First-principles data

Pd$_3$Ni$_3$GeSi$_5$ in No. 99, -3.6% uniaxial strain along [110]; LDA; N(E) within ~0.4 eV of E$_F$: 0.307 states/eV per atom
Fe$_3$B in No. 121, -1.5% biaxial strain in the (001) plane; PET-OMat-S (machine-learned potential); volume per atom: 9.4 A^3/atom
Al$_4$B$_3$As$_7$ in No. 44; SCAN; hole effective mass (harmonic mean over directions): 0.228 mₑ
ordered RbTa$_{0.25}$Nb$_{0.75}$N$_2$ in No. 81, on the lattice of K4TaNb3N8; HSE06; calculated energy gap: 3.08 eV
Cr$_2$N in No. 60; LDA; N(E) within ~0.4 eV of E$_F$: 1.114 states/eV per atom
MgZrSi$_2$O$_7$ in No. 5; MS2; effective mass of electrons: 1.25 mₑ
Ag4SnSb in P4mm; r²SCAN; C33: 131.9 GPa; C44: 7.32 GPa; Poisson's ratio (Voigt–Reuss–Hill average): 0.409
VO$_2$(R); r²SCAN; volume per atom: 9.7 A^3/atom [expt.: volume = 9.77 Å³/atom (diffraction)]